[r2SCAN+U+rVV10] Bi2NiO5 (P-1): average volume per atom = 13.9 Å³/atom
[rev-vdW-DF2] Ti2Sc3Cs3S10 (Cm, #8): average volume per atom = 26.3 Å³/atom
[r2SCAN+rVV10] Al2CoSe4 (P-42c, #112): average volume per atom = 23.3 Å³/atom
[HSE06] Ba3Ta4ReO15 (P4/mbm): average volume per atom = 13.7 Å³/atom
[r²SCAN] AlHfVO6 (P21/c): average volume per atom = 10.3 Å³/atom
[r2SCAN+U] FeCuO2 (P4_2/mmc, #131): average volume per atom = 14.2 Å³/atom [observed: FeCuO2 (R-3m): volume = 11.41 Å³/atom (diffraction)]
[r²SCAN] Pd2InF7 (P-1): average volume per atom = 14.1 Å³/atom
[r2SCAN+rVV10] NbMnS2 (R3m, #160): average volume per atom = 15.8 Å³/atom